PET-MAD-S 1.6+D3(BJ) (machine-learned potential) run on Zn2PbSeS3 (space group Cm) finished: shear modulus (VRH average) = 21.87 GPa, VRH-averaged elastic modulus E = 55.21 GPa, Voigt-Reuss-Hill Poisson ratio ν_VRH = 0.262, polycrystalline P-wave velocity = 3.627 km/s, isotropic aggregate VS = 2.059 km/s, elastic Debye temperature θD = 237.6 K
PET-OMat-S (machine-learned potential) run on AgGa5S4Se4 (space group P-42m) finished: shear modulus (VRH average) = 15.50 GPa, VRH-averaged elastic modulus E = 39.69 GPa, elastic tensor component C11 = 56.09 GPa, elastic tensor component C12 = 34.85 GPa, elastic tensor component C13 = 19.78 GPa, elastic tensor component C33 = 31.14 GPa
PET-OMAD-S (machine-learned potential) run on BaSr2Sb2 (space group P-3m1) finished: shear modulus (VRH average) = 13.40 GPa, VRH-averaged elastic modulus E = 34.61 GPa, elastic tensor component C11 = 56.40 GPa, elastic tensor component C12 = 22.93 GPa, elastic tensor component C13 = 23.57 GPa, elastic tensor component C33 = 24.36 GPa
PET-OMat-S (machine-learned potential) run on Pd4Ge (space group Cmmm) finished: shear modulus (VRH average) = 43.18 GPa, VRH-averaged elastic modulus E = 117.8 GPa, Voigt-Reuss-Hill Poisson ratio ν_VRH = 0.364, polycrystalline P-wave velocity = 4.450 km/s, isotropic aggregate VS = 2.061 km/s, elastic Debye temperature θD = 272.7 K
PET-OMAD-S (machine-learned potential) run on NaBaHgAs (space group F-43m) finished: shear modulus (VRH average) = 9.30 GPa, VRH-averaged elastic modulus E = 25.44 GPa, elastic tensor component C11 = 55.01 GPa, elastic tensor component C12 = 20.36 GPa, elastic tensor component C44 = 5.97 GPa, Voigt-Reuss-Hill Poisson ratio ν_VRH = 0.367
PET-OMat-S (machine-learned potential) run on RuCd2 (space group I4/mcm) finished: shear modulus (VRH average) = 23.32 GPa, VRH-averaged elastic modulus E = 63.85 GPa, elastic tensor component C11 = 107.1 GPa, elastic tensor component C12 = 91.15 GPa, elastic tensor component C13 = 55.43 GPa, elastic tensor component C33 = 116.2 GPa
DFT (PBEsol) run on α-stannous sulfide (remark: doubtful: it relaxed to a cell whose proportions differ from the given one's by over 8%) finished: shear modulus (VRH average) = 24.62 GPa, VRH-averaged elastic modulus E = 60.86 GPa, Voigt-Reuss-Hill Poisson ratio ν_VRH = 0.236, polycrystalline P-wave velocity = 3.656 km/s, isotropic aggregate VS = 2.149 km/s; vs expt.: shear modulus = 23.1 GPa (at room temperature, from the speeds of sound, on a sintered polycrystal), Young's modulus = 39.6 GPa (ultrasonic pulse echo), Poisson's ratio = 0.251 (polycrystal, 97% dense, ultrasonic longitudinal and transverse speeds), longitudinal speed of sound = 3715 m/s (ultrasonic pulse echo), transverse speed of sound = 1.701 km/s (ultrasonic pulse echo)
MACE-MPA-0 (machine-learned potential) run on ZrTiPd (space group P4/nmm) finished: shear modulus (VRH average) = 35.23 GPa, VRH-averaged elastic modulus E = 96.49 GPa, elastic tensor component C11 = 163.2 GPa, elastic tensor component C12 = 86.21 GPa, elastic tensor component C13 = 113.7 GPa, elastic tensor component C33 = 159.5 GPa